crystal & space group & case & theory & remark & result & observed \\
\hline
Au3Zn & Pm-3m & - & PET-OMat-S (machine-learned potential) & - & B_0 125 GPa & - \\
K3CuFeO4 & #63 & - & PBE+U & - & magnetic moment 0.44 μB per atom & - \\
Ho2CoGa3 & #194 & - & DFT (PBE) & - & enthalpy of formation -0.53 eV/atom & - \\
Zn4STe2Se & #25 & - & RPBE & - & average volume per atom 27.4 Å³ per atom & - \\
wurtzite zinc(II) sulfide & - & - & rSCAN & - & calculated smallest valence-to-conduction band gap at the same k-point 2.779 eV & band gap 3.91 eV (2H, 2 K, gap at Gamma) \\
tantalum(V) oxide (Ta2O5) & #65 & P2/m before relaxation & DFT (PBE) & doubtful: it includes the strain energy of another functional's geometry & enthalpy of formation -2.79 eV/atom & Ta2O5 (phase not stated): formation enthalpy -489 kcal/mol (298 K) \\
Sb2Se2Te & #160 & lattice parameters set to Ga2Se2Te values & PBE+D3(BJ) & - & DOS within ~0.2 eV of E_F 0.216 states/eV per atom & - \\
fcc iridium & #225 & at 4.5 gigapascals & DFT (PBE) & - & average volume per atom 14.3 Å³ per atom & Ir (Fm-3m) at ambient pressure: volume 14.15 Å³/atom (diffraction) \\
GeSi5N8 & Pm & +1.2% biaxial strain in the (010) plane & PET-OMat-S+D3(BJ) (machine-learned potential) & - & strain-induced change in total energy 5.078 meV per atom; average in-plane stress (tensile positive) 6.105 GPa & - \\
CuInSSe & #160 & - & PBE+D3(BJ) & - & DOS within ~0.2 eV of E_F 0.461 states/eV per atom; average Fermi velocity 4.251 10⁵ m/s & - \\
ordered AlP0.8As0.2 & #8 & - & AM05 & - & enthalpy of formation -0.51 eV/atom & - \\
normal spinel magnesium indium sulfide & - & - & DFT (PBEsol) & doubtful & hole effective mass m_h* harmonically averaged over directions 0.725 m₀ & - \\